## stannite Cu2ZnSiTe4 [I-42m], -1.2% biaxial strain in the (100) plane
HISS+SOC results
computed band gap: 1.2 eV
measured: unstrained Cu2ZnSiTe4 (stannite, I-42m): band gap = 1.47 eV (300 K, direct)

## HfHgPd [P4/nmm]
HSE06 results
computed band gap: 0.0 eV

## anti-CdCl2-type CY2, +1.6% (0001) biaxial strain, out-of-plane dimension fixed
HSE12s results
computed band gap: 0.0 eV
measured: unstrained CY2 (R-3m): band gap = 0 eV (metallic, no gap)

## BeTe4Zn3 [P-43m], (001) plane strained biaxially by -3%
BLYP+D3(BJ)-ATM results
computed band gap: 1.7 eV

## CoSSb [Pca21]
HSE06 results
computed band gap: 1.3 eV
measured: CoSSb (Pbca): band gap = 0.69 eV (polycrystal, Arrhenius slope of the intrinsic resistivity above 700 K)

## AgAlHg2SSe3 [Cm]
GW (G0W0 from r²SCAN) results
computed band gap: 1.0 eV

## C2NNbZr2 [I4/mmm]
HISS results
computed band gap: 0.0 eV

## AlAs3GaIn [P3m1], uniaxial [0001] strain of -1.5%
r²SCAN+D3(BJ) results
computed band gap: 0.8 eV

## Cr2NbTa3 [P4/mmm]
LDA results
computed band gap: 0.0 eV

## vacancy-ordered double perovskite Cs2HfBr6 [Fm-3m]
HSE06 results
computed band gap: 4.5 eV

## LaIr [R-3m], on the lattice of LaCo
HSE06 results
computed band gap: 0.0 eV

## wurtzite MgSe, uniaxial [11-20] strain of +1.5%
DD-PBE0 results
computed band gap: 4.0 eV
measured: unstrained MgSe (zinc blende, F-43m): band gap = 4.05 eV (300 K)

## In3Na3S5Se [P31m], pressurized to 1.5 GPa
HSE06 results
computed band gap: 2.9 eV

## AlAs
DD-RSH-CAM results
computed band gap: 2.2 eV
measured: band gap = 2.2 eV (zinc blende, 300 K)

## AuGaNi2 [P4/mmm], +2.4% (001) biaxial strain, out-of-plane dimension fixed
r²SCAN-L results
computed band gap: 0.0 eV

## B3P2Bi [P3m1], on the lattice of B3P2Sb
HSEsol results
computed band gap: 0.0 eV